DFT results

Formula, Space group, Case, Functional, Result, observed
TiNbAu8, P4/m, -, PBEsol, lattice constant a 6.409 Å; lattice constant c 4.075 Å; density 17.03 g/cm³; mean distance to the nearest neighbour 2.821 Å, -
PdGeS, Pca21, -, HSE06, lattice constant a 5.876 Å; lattice constant b 5.941 Å; lattice constant c 5.841 Å; density 6.877 g/cm³; mean distance to the nearest neighbour 2.346 Å; shortest distance from Ge to its first shell of neighbours 2.292 Å, -
MoTaN, P4/nmm, uniaxially strained by +1% along [001], r²SCAN, lattice constant a 3.074 Å; lattice constant c 7.908 Å; density 12.93 g/cm³; mean distance to the nearest neighbour 2.204 Å; shortest distance from N to its first shell of neighbours 2.201 Å; longest distance from N to its first shell of neighbours 2.293 Å, "unstrained MoTaN (P4/nmm): a = 3.081, c = 7.8 Å (diffraction)"
HgGeBi2, I-42d, uniaxially strained by -0.8% along [110], r²SCAN, lattice constant a 6.612 Å; lattice constant c 12.81 Å; density 8.197 g/cm³; mean distance to the nearest neighbour 2.800 Å; shortest distance from Ge to its first shell of neighbours 2.768 Å; longest distance from Ge to its first shell of neighbours 2.771 Å, -
AlGa2N2P, P3m1, 15 GPa, r²SCAN, lattice constant a 3.251 Å; lattice constant c 8.265 Å; density 4.948 g/cm³; mean distance to the nearest neighbour 1.968 Å; shortest distance from Ga to its first shell of neighbours 1.910 Å; longest distance from Ga to its first shell of neighbours 1.958 Å, -
Bi3ScSb2Te9, P3m1, -, HSE06+D3, lattice constant a 4.296 Å; lattice constant c 30.98 Å; density 6.919 g/cm³; mean distance to the nearest neighbour 3.016 Å; shortest distance from Te to its first shell of neighbours 2.869 Å; longest distance from Te to its first shell of neighbours 3.284 Å, -
IrSi, P21/c, -, r²SCAN, lattice constant a 4.603 Å; lattice constant b 4.537 Å; lattice constant c 5.762 Å; density 13.26 g/cm³; mean distance to the nearest neighbour 2.395 Å; β of the conventional cell 113.5 °, IrSi (Pnma): density = 13.1 g/cm³
SnIn3Au3Co, Pmm2, FM state, PBEsol, lattice constant a 3.507 Å; lattice constant b 4.279 Å; lattice constant c 10.33 Å; density 11.92 g/cm³; mean distance to the nearest neighbour 2.733 Å, -
Ta2Eu2O7, Cmcm, -, PBE+U, lattice constant a 3.988 Å; lattice constant b 27.66 Å; lattice constant c 5.747 Å, "a = 3.954, b = 27.142, c = 5.692 Å (diffraction, on the paper's own axes)"
ordered MoSe0.25Te1.75, P3m1, "(0001) biaxial strain, ε = -1.2%", r2SCAN+rVV10, lattice constant a 3.473 Å; lattice constant c 28.31 Å; density 7.612 g/cm³; mean distance to the nearest neighbour 2.686 Å; shortest distance from Te to its first shell of neighbours 2.710 Å; longest distance from Te to its first shell of neighbours 2.719 Å, -
MgRuCuZn, Pmmm, +2.4% biaxial strain in the (001) plane, r²SCAN, lattice constant a 3.470 Å; lattice constant b 4.082 Å; lattice constant c 3.975 Å; density 7.500 g/cm³; mean distance to the nearest neighbour 2.638 Å; shortest distance from Zn to its first shell of neighbours 2.638 Å, -
HfTa2VC3, R3m, -, r²SCAN, lattice constant a 3.130 Å; lattice constant c 30.03 Å; density 12.27 g/cm³; mean distance to the nearest neighbour 2.171 Å, -
ordered YAs0.5Sb0.5, P4/mmm, -, r²SCAN, lattice constant a 4.262 Å; lattice constant c 6.033 Å; density 5.675 g/cm³; mean distance to the nearest neighbour 3.014 Å, -
C4H6Cl10Ge4, P-1, -, HSE06+D3, lattice constant a 6.385 Å; lattice constant b 8.587 Å; lattice constant c 9.340 Å; density 2.336 g/cm³; mean distance to the nearest neighbour 1.669 Å, -
C6H4ClNO2, P1, 2 GPa, r2SCAN+D3(BJ), lattice constant a 3.464 Å; lattice constant b 6.656 Å; lattice constant c 6.780 Å; density 1.915 g/cm³; mean distance to the nearest neighbour 1.205 Å, "C6H4ClNO2 (P1): a = 3.678, b = 6.937, c = 7.037 Å (single crystal, 90 K, single-crystal X-ray diffraction, on the paper's own axes)"
Co2MnB4, Immm, 90° magnetic spiral, PBEsol, lattice constant a 2.899 Å; lattice constant b 2.951 Å; lattice constant c 12.21 Å; density 6.870 g/cm³; mean distance to the nearest neighbour 1.886 Å, -
Al6ScCa, P4/mmm, -, r²SCAN, lattice constant a 4.183 Å; lattice constant c 8.342 Å; density 2.809 g/cm³; mean distance to the nearest neighbour 2.920 Å; shortest distance from Sc to its first shell of neighbours 2.907 Å; longest distance from Sc to its first shell of neighbours 2.958 Å, -
Pt5SSe8Te, P3m1, "(0001) biaxial strain, ε = +1.5%", r2SCAN+D3(BJ), lattice constant a 3.801 Å; lattice constant c 25.07 Å; density 9.357 g/cm³; mean distance to the nearest neighbour 2.530 Å; shortest distance from Pt to its first shell of neighbours 2.465 Å; longest distance from Pt to its first shell of neighbours 2.622 Å, -
Sc2GeTe, P3m1, -, r²SCAN, lattice constant a 4.011 Å; lattice constant c 13.67 Å; density 5.061 g/cm³; mean distance to the nearest neighbour 2.809 Å, -
K4ZnAsP, R3m, -, r²SCAN, lattice constant a 5.683 Å; lattice constant c 26.48 Å; density 2.204 g/cm³; mean distance to the nearest neighbour 2.862 Å, -
tetragonal copper nitroprusside (CuFeC5N6O), -, "(110) biaxial strain, ε = +1.6%", r²SCAN, lattice constant a 7.126 Å; lattice constant c 11.07 Å; density 1.652 g/cm³; mean distance to the nearest neighbour 1.249 Å; shortest distance from Fe to its first shell of neighbours 1.651 Å; longest distance from Fe to its first shell of neighbours 1.651 Å, -
V3CP, Cmcm, "(001) biaxial strain, ε = -1%", r²SCAN, lattice constant a 3.080 Å; lattice constant b 9.532 Å; lattice constant c 7.544 Å; density 5.873 g/cm³; mean distance to the nearest neighbour 2.080 Å; shortest distance from V to its first shell of neighbours 1.975 Å, -
ordered Sn0.75Ge0.25O2, Pmmm, "(010) biaxial strain, ε = +0.5%", r²SCAN, lattice constant a 3.148 Å; lattice constant b 6.582 Å; lattice constant c 6.696 Å; density 6.662 g/cm³; mean distance to the nearest neighbour 1.995 Å; shortest distance from O to its first shell of neighbours 1.928 Å, -
Ta2RhAuCo2Cd2, P-4m2, +1% biaxial strain in the (110) plane, PBEsol, lattice constant a 4.119 Å; lattice constant c 14.51 Å; density 13.55 g/cm³; mean distance to the nearest neighbour 2.704 Å; shortest distance from Co to its first shell of neighbours 2.636 Å; longest distance from Co to its first shell of neighbours 2.940 Å, -